When V₃Mn₃Sb₂ (R32, No. 155) is calculated with SevenNet-l3i5 (machine-learned potential), the G_VRH is 24.69 GPa, the E_Hill is 69.25 GPa, the elastic stiffness coefficient c11 is 159.0 GPa, the elastic stiffness coefficient c12 is 107.3 GPa, the elastic stiffness coefficient c13 is 91.42 GPa and the elastic stiffness coefficient c33 is 167.0 GPa.

When CaS2 (Pna21) is calculated with HSE06+BSE, the Eb (lowest direct exciton) is 0.436 eV and the index of refraction n at a wavelength of 589 nm accounting for electron-hole attraction is 2.628.

We ran rev-vdW-DF2 on Sn2PtSe6 (P-3m1) and found that its V/N is 24.2 A^3/atom.

We ran DFT-HSE06 on AgHoO2 (R-3m) (on the lattice of NaHoO2) and found that its maximum spin magnetic moment on a single atom is 3.949 μB.

We ran r²SCAN+D4 on C₃H₅N₃O₈ (Cmc2₁, No. 36) (remark: doubtful) and found that its direction-averaged hole mass mh (harmonic mean) is 6.253 mₑ.

When Ti2VSSe5 (P3m1) (on the lattice of Hf2VSSe5) is calculated with MS2, the net spin moment is 0.12 μB/atom.

When NaLi₂Rh₃Se₆ (R3̄, No. 148) is calculated with DFT-r2SCAN, the ΔEf is -0.85 eV atom⁻¹.

When 18R-tin diselenide is calculated with PET-OMat-S+D3(BJ) (machine-learned potential), the V/N is 25.7 A^3/atom. As measured, SnSe2 (P-3m1) has a volume of 25.64 Å³/atom (diffraction).

When ZrPtSn₂S₈ (C2/m, No. 12) is calculated with PET-OMAD-S (machine-learned potential), the G_VRH is 23.30 GPa, the E_Hill is 57.99 GPa, the Poisson's ratio (Voigt–Reuss–Hill average) is 0.244, the longitudinal sound velocity vl (polycrystalline) is 3.756 km/s, the transverse sound velocity vt of the polycrystalline aggregate is 2.184 km/s and the Debye temperature from elastic wave velocities is 257.1 K.

When HfPtS₃Te (P3m1, No. 156) (+3% uniaxial strain parallel to [0001]) is calculated with rev-vdW-DF2 (remark: doubtful: the gap is so narrow that the bands may be inverted), the me* is 0.60 mₑ.

We ran rVV10 on SrCdSCl₂ (P2/m, No. 10) and found that its V/N is 26.3 A^3/atom.

When manganese hexafluorotitanate (MnTiF₆) (Fm3̄m, No. 225) ((111) plane strained biaxially by -1.5%, remaining dimensions unchanged) is calculated with DFT-HSE06, the calculated bandgap is 3.36 eV.